{"formula": "RuCoNiSi₆", "sg": "Imm2", "xc": "PET-OMat-S (machine-learned potential)", "remark": "without LO-TO splitting", "highest phonon wavenumber at q = 0 (without LO–TO splitting) [1/cm]": 363}
{"formula": "TaWSi₄", "sg": "Cmmm", "case": "-2.25% uniaxial strain along [001]", "xc": "r2SCAN meta-GGA", "remark": "without LO-TO splitting", "highest phonon wavenumber at q = 0 (without LO–TO splitting) [1/cm]": 414}
{"formula": "LiPSe2", "sg": "Cm", "xc": "DFT (PBEsol)", "remark": "without LO-TO splitting", "highest phonon wavenumber at q = 0 (without LO–TO splitting) [1/cm]": 392}
{"formula": "W₂MoSi₆", "sg": "C222", "case": "+3% biaxial strain in the (001) plane, other dimensions held", "xc": "PET-OMAD-S (machine-learned potential)", "remark": "without LO-TO splitting", "highest phonon wavenumber at q = 0 (without LO–TO splitting) [1/cm]": 389}
{"formula": "TiSnS₄", "sg": "P3̄m1", "case": "+0.8% biaxial strain in the (0001) plane", "xc": "DFT-LDA", "remark": "without LO-TO splitting", "highest phonon wavenumber at q = 0 (without LO–TO splitting) [1/cm]": 371}
{"formula": "InGaAs₂", "sg": "P3m1", "xc": "PBE+D3(BJ)", "remark": "without LO-TO splitting", "highest phonon wavenumber at q = 0 (without LO–TO splitting) [1/cm]": 243}
{"formula": "SiO₂", "sg": "I4/mcm", "xc": "PET-MAD-S 1.6+D3(BJ) (machine-learned potential)", "remark": "without LO-TO splitting", "highest phonon wavenumber at q = 0 (without LO–TO splitting) [1/cm]": 1043, "measured": "SiO2 (rutile (stishovite), P42/mnm): highest zone-centre phonon 967 cm⁻¹ (Raman scattering)"}
{"formula": "Ga₂SeTe₂", "case": "2D form", "xc": "PET-OMat-S (machine-learned potential)", "remark": "without LO-TO splitting", "highest phonon wavenumber at q = 0 (without LO–TO splitting) [1/cm]": 166}
{"formula": "LiSrIn₃P₄", "sg": "P4̄3m", "xc": "DFT (PBE)", "remark": "without LO-TO splitting", "highest phonon wavenumber at q = 0 (without LO–TO splitting) [1/cm]": 376}
{"formula": "In₂PAs", "sg": "P3m1", "case": "+1% biaxial strain in the (0001) plane", "xc": "GFN1-xTB (tight binding)", "remark": "without LO-TO splitting", "highest phonon wavenumber at q = 0 (without LO–TO splitting) [1/cm]": 342}
{"formula": "HfNb₃O₈", "sg": "R3̄m", "xc": "MACE-MPA-0 (machine-learned potential)", "remark": "without LO-TO splitting", "highest phonon wavenumber at q = 0 (without LO–TO splitting) [1/cm]": 541}
{"formula": "TaIrCo₂", "sg": "P4/mmm", "case": "+1.12% shear strain between [110] and [001]", "xc": "DFT (PBE)", "remark": "without LO-TO splitting", "highest phonon wavenumber at q = 0 (without LO–TO splitting) [1/cm]": 235}